| formula | space group | system | functional | remark | result | measured |
|---|---|---|---|---|---|---|
| ScCo3P2 | P6/mmm | +2.4% shear strain between [1-100] and [0001] | GGA-PBE | - | density of states within about 0.2 eV of the Fermi energy 0.641 states/eV per atom; spin polarization near E_F 13.10 %; largest local spin magnetic moment μ_spin 0.050 μ_B; strain energy 2.135 meV/atom; shear stress σ_s 2.278 GPa | - |
| CdSb | Pbca, no. 61 | biaxially strained by +1.5% in the (001) plane | GGA-PBE | - | maximum distance from Sb to its first-shell neighbors 3.229 Å; strain perpendicular to the (001) plane -1.220 % | - |
| Ge2As2Te5 | P-3m1, no. 164 | +3% [11-20] uniaxial strain | GLLB-SC | doubtful: the k-points may have missed a band edge, or a crossing of bands | hole effective mass (harmonic mean over directions) 0.062 m₀ | - |
| SnSiSe4 | C2 | -4.5% biaxial strain in the (010) plane, other dimensions held | HSE06@PBE | - | calculated E_g^dir 1.610 eV | - |
| SrCo4InO7 | Cmc21, no. 36 | - | PBE+U | - | volume per atom 13.3 Å³/atom | - |
| RbPbI2Br | Pmmm, no. 47 | Pmmm prior to relaxation | B3LYP | - | calculated VBM–CBM gap 3.26 eV | - |
| Mg5S3Se2 | I-4m2 | - | r2SCAN meta-GGA | doubtful | hole effective mass (harmonic mean over directions) 1.195 m₀ | - |
| wurtzite AlN | - | biaxially strained by +0.8% in the (10-10) plane | GGA-PBEsol | - | unit cell dimension c 5.024 Å; ρ 3.218 g/cm^3; mean nearest-neighbour (NN) spacing 1.895 Å; shortest bond length from N to its first coordination sphere 1.895 Å; maximum distance from N to its first-shell neighbors 1.913 Å; strain perpendicular to the (10-10) plane -0.505 % | unstrained AlN (P63mc): density 3.23 g/cm³ (298 K); unstrained AlN (wurtzite, P63mc): a = 3.112, c = 4.981 Å |
| Al3As2Sb | I-4m2, no. 119 | biaxially strained by -2% in the (001) plane | GGA-PBE | - | calculated E_g^dir 1.121 eV | - |
| CoV2 | Fm-3m, no. 225 | - | SevenNet-0 (machine-learned potential) | - | ΔE_f 0.16 eV per atom | - |
| TiWCoAl | Pmmm | - | PET-OMat-S (machine-learned potential) | - | volume per atom 14.2 Å³/atom | - |
| PdCoSi4 | P4/mmm, no. 123 | - | r2SCAN meta-GGA | - | volume per atom 14.0 Å³/atom | - |
| CuGaAsBr | I212121, no. 24 | - | PET-MAD-S 1.6 (machine-learned potential) | - | ΔE_f -0.31 eV per atom | - |
| CoNiAl2 | Cmmm, no. 65 | - | PW91 | - | density of states within about 0.2 eV of the Fermi energy 0.626 states/eV per atom | - |
| HfZr3N4 | C2/m, no. 12 | -1.2% [100] uniaxial strain | GGA-PBEsol | - | cell parameter a 14.02 Å; b lattice parameter 3.166 Å; unit cell dimension c 10.70 Å; ρ 9.069 g/cm^3; mean nearest-neighbour (NN) spacing 2.247 Å; shortest bond length from Hf to its first coordination sphere 2.228 Å | - |
| h-WO3 | P6/mmm, no. 191 | - | revPBE | - | volume per atom 15.5 Å³/atom | volume 14.99 Å³/atom (diffraction) |
| NbWN2Cl2 | Cm | -2.4% biaxial strain in the (100) plane | vdW-DF-C09 | - | density of states within about 0.2 eV of the Fermi energy 0.326 states/eV per atom; strain energy 22.46 meV/atom; mean biaxial stress (tension positive) -10.69 GPa | - |
| FeCoPdAu | Pmmm, no. 47 | - | EAM (force field) | - | isotropic shear modulus μ (Hill approximation) 52.07 GPa; VRH-averaged elastic modulus E 142.1 GPa; Poisson's ratio (Voigt–Reuss–Hill average) 0.364; longitudinal sound velocity v_l (polycrystalline) 4.381 km s⁻¹; aggregate shear-wave velocity V_S 2.024 km s⁻¹; Debye characteristic temperature from elastic data 284.0 K | - |
| ZnTe | F-43m, no. 216 | - | PBE0 | - | calculated VBM–CBM gap 2.50 eV | band gap 2.26 eV |
| BaI2 | P-3m1, no. 164 | - | DFT-LDA | doubtful: it includes the strain energy of another functional's geometry | total-energy difference E − E_Pnma 114.3 meV/atom | - |
| FeCoNi2 | Pmm2 | +0.5% uniaxial strain along [001] | DFT-LDA | - | volume per atom 10.2 Å³/atom | - |
| Be2RuPt | P4/mmm | at 8 GPa | GGA-PBE | doubtful; without LO-TO splitting | highest phonon wavenumber at q = 0 (without LO–TO splitting) 970 cm⁻¹ | - |
| Zn3GeTe | Pmmm, no. 47 | - | DFT-LDA | - | density of states within about 0.2 eV of the Fermi energy 0.320 states/eV per atom | - |
| BAlAsSb | P3m1, no. 156 | at p = 4 GPa | RPBE | - | density of states within about 0.4 eV of the Fermi energy 0.067 states/eV per atom | - |